DFT results

## Cu3S2 (F-43m)
r²SCAN results
volume per atom: 15.8 Å³/atom

## Mg3Ag2H2 (I4/mmm)
r²SCAN results
volume per atom: 14.2 Å³/atom

## Y3FeO6 (Cmc21)
r²SCAN results
volume per atom: 13.3 Å³/atom

## LaIrC$_2$ (Cc)
r²SCAN results
volume per atom: 15.2 Å³/atom

## CrMoF$_6$ (P2$_1$/c)
r2SCAN+U results
volume per atom: 12.8 Å³/atom

## La$_4$Y$_8$Pd$_2$In$_3$ (I4/mmm)
r²SCAN results
volume per atom: 30.0 Å³/atom

## SrAlTaO$_5$ (Cmme)
HSE06 results
volume per atom: 15.6 Å³/atom

## NaCo₃O₆ (C2/m)
r2SCAN+rVV10 results
volume per atom: 11.0 Å³/atom

## Li$_4$BaTe$_3$ (P4/mmm)
r²SCAN results
volume per atom: 26.7 Å³/atom

## Mn$_2$Co$_2$RhSb (P-3m1)
r²SCAN results
volume per atom: 13.6 Å³/atom

## Li5CdSnSb (R3m)
r2SCAN+rVV10 results
volume per atom: 18.4 Å³/atom

## Be$_2$GeSiN$_4$ (I-4)
r2SCANh results
volume per atom: 8.7 Å³/atom

## zinc-blende InAs (F-43m)
r²SCAN results
volume per atom: 28.5 Å³/atom
experiment: volume 27.79 Å³/atom (diffraction)

## Cs$_4$Na$_2$Se$_3$ (C2/m)
GGA-PBE results
volume per atom: 43.6 Å³/atom

## Cs$_3$NiO$_4$ (I-42m)
r2SCAN+U results
volume per atom: 24.0 Å³/atom

## Ca$_2$CrNbO$_6$ (P2$_1$/c)
GGA-PBE results
volume per atom: 11.7 Å³/atom